DFT results

MgFe2O4 (Fd-3m)
functional: DFT (LDA)
remark: not the ground state
total magnetic moment per atom: 1.38 μ_B/atom
experiment: saturation moment per atom = 0.157 μB (spinel, extrapolated to 0 K)

Fe2CoNi (P4/mmm), -0.75% uniaxial strain along [100]
functional: DFT-PBE
total magnetic moment per atom: 1.78 μ_B/atom

CaMnC2O6 (R-3)
functional: AM05+U
total magnetic moment per atom: 0.50 μ_B/atom

cubic MnAu (Pm-3m), fixed MnZn cell
functional: DFT-PBE
total magnetic moment per atom: 0.00 μ_B/atom

rhombohedral Mn2O3 (R-3c), FM
functional: DFT-PBEsol
total magnetic moment per atom: 0.80 μ_B/atom

Fe5Co4Ni (Cmmm), +2.4% biaxial strain in the (001) plane, other dimensions held
functional: DFT-PBEsol
total magnetic moment per atom: 2.14 μ_B/atom
experiment: unstrained Fe5Co4Ni (alloy, Im-3m): saturation moment per atom = 2.126 μB (300 K, VSM saturation at room temperature)

Nb3Co8Al (R3m)
functional: DFT-PBE
total magnetic moment per atom: 0.18 μ_B/atom

trigonal CdCuO2 (P3m1)
functional: rSCAN
total magnetic moment per atom: 0.24 μ_B/atom